formula, space group, case, functional, volume [Å³/atom], experiment
LiCaAs, "P-6m2, no. 187", -, DFT (LDA), 20.2, -
Cu2Al2S2TeSe, P1, -, DFT-r2SCAN, 21.2, -
Y3GaN, Pm-3m, +1.6% uniaxial strain along [001], MACE-MPA-0 (machine-learned potential), 21.7, -
La2AlSi2, Immm, -, DFT-r2SCAN, 23.6, -
PtAu, "P4/mmm, no. 123", 1/1 SL, DFT-r2SCAN, 16.3, -
AuZn, P-6m2, -, HSE12s, 18.9, AuZn (Pm-3m): volume = 16.23 Å³/atom (diffraction)
Sr3Si5, "P-62m, no. 189", -, DFT-HSE06, 25.3, -
Zn2SiO4, I-42m, at 12 GPa, DFT-PBEsol, 11.2, Zn2SiO4 (R-3) at ambient pressure: volume = 12.52 Å³/atom (diffraction)
ordered Zn0.5Cd0.5O, "P4/mmm, no. 123", -, vdW-DF2, 12.9, -
cadmium metastannate, "P21/m, no. 11", under uniaxial strain of -0.75% in the [010] direction, r2SCAN-L, 15.2, -
Ti4GeC2S, P-6m2, -, rev-vdW-DF2, 12.9, -
SrCuGe, "P63/mmc, no. 194", -, HSE03, 23.9, -
niobium monoxide, "Pm-3m, no. 221", pressure: 5 GPa, DFT-r2SCAN, 12.3, NbO (Pm-3m) at ambient pressure: volume = 12.44 Å³/atom (diffraction)
Zr3In2Al, "P4/mmm, no. 123", -, PET-OMat-S (machine-learned potential), 21.2, -
HfAg2, "P4/nmm, no. 129", pressure: 7.5 GPa, PET-OMat-S (machine-learned potential), 18.1, -
NiSe2, P-3m1, -, DFT (LDA), 16.7, NiSe2 (Pa-3): volume = 17.65 Å³/atom (diffraction)